- RbLi2ErBr4Cl2 in C2, no. 5: DFT-HSE06 (remark: 4f levels left out) computed E_g (direct) 6.10 eV, computed band gap with SOC 5.86 eV
- TiPtSi in F-43m, no. 216: DFT-HSE06 computed E_g (direct) 2.65 eV
- CdAl4As4S in R3m, no. 160: DFT-HSE06 computed E_g (direct) 2.38 eV
- NaSc(SeO3)2 in P-3, no. 147: DFT-HSE06 computed E_g (direct) 5.57 eV, computed band gap with SOC 5.49 eV [lab value: NaSc(SeO3)2 (Pnma): optical gap = 5.5 eV (298 K, UV-vis diffuse reflectance)]
- TlGaAl2As4 in I-42m, no. 121: DFT-HSE06 computed E_g (direct) 1.25 eV
- ScAl(BO3)2 in R-3, no. 148: DFT-r2SCAN computed E_g (direct) 5.20 eV
- Hg3O(NO3)N in P3m1, no. 156: DFT-HSE06 computed E_g (direct) 2.97 eV
- CdGa2SnAs4 in I-4, no. 82: DFT-HSE06 computed E_g (direct) 0.56 eV
- CsPr2LuI2O12 in R-3, no. 148: r²SCAN0 (remark: 4f levels left out) computed E_g (direct) 6.21 eV
- Sm2Zr3O9 in P-1: DFT-HSE06 (remark: 4f levels left out) computed E_g (direct) 5.36 eV, computed band gap with SOC 5.25 eV
- Sr4Sb2Se in Cc, no. 9: DFT-HSE06 computed E_g (direct) 1.74 eV
- cubic PZO in Pm-3m, no. 221: r²SCANh computed E_g (direct) 3.52 eV, computed band gap with SOC 3.11 eV, crystal density 8.05 g/cm3, energy above the lowest-energy combination of other phases 100 meV per atom [lab value: density = 7.9826 g/cm³ (cubic perovskite, 520 K, X-ray density from lattice constant)]
- CuI in C2/m: DFT-HSE06 computed E_g (direct) 1.08 eV [lab value: CuI (F-43m): band gap = 2.95 eV]
- Cs2ZnAlAs2Br in I-4m2, no. 119: DFT-HSE06 computed E_g (direct) 1.16 eV
- NaSnAs in R3m, no. 160: HSE06+D3 computed E_g (direct) 1.46 eV, crystal density 4.61 g/cm3 [lab value: NaSnAs (P63mc): smallest direct gap = 0.76 eV (powder, diffuse reflectance)]
- SnGeTe2 in R3m: DFT-HSE06 computed E_g (direct) 0.92 eV